First-principles data

hexagonal Ta2N (P-31m, No. 162) / r2SCAN meta-GGA / volume per atom 13.3 Å^3/atom
Th2SiH2S (P-6m2, No. 187) / r2SCAN meta-GGA / volume per atom 18.3 Å^3/atom
KFeS2 (Pbca) / r2SCAN meta-GGA / volume per atom 24.7 Å^3/atom [measured: KFeS2 (C2/c): volume 24.80 Å³/atom (diffraction)]
Li2ZnTe2 (Fdd2) / r2SCAN+rVV10 / volume per atom 24.8 Å^3/atom
In7Se2S7 (C2/m, No. 12) / r2SCAN+rVV10 / volume per atom 22.8 Å^3/atom
VWO4 (P-1, No. 2) / r2SCAN+U / volume per atom 10.9 Å^3/atom
Zr5Al4 (P63/mcm) / r2SCAN meta-GGA / volume per atom 19.9 Å^3/atom
half-Heusler NbIrGe (F-43m, No. 216) / HSE06 hybrid DFT / volume per atom 17.7 Å^3/atom [measured: NbIrGe (Pnma): volume 15.52 Å³/atom (diffraction)]
YNi4In3O14 (R-3m) / r2SCAN+U / volume per atom 10.2 Å^3/atom
Be6B2S (Immm, No. 71) / r2SCAN meta-GGA / volume per atom 9.1 Å^3/atom
Y8P3S4 (C2/m, No. 12) / r2SCAN meta-GGA / volume per atom 23.0 Å^3/atom
scheelite-type NaSmW2O8 (I-4, No. 82) / r2SCAN+rVV10 / volume per atom 12.8 Å^3/atom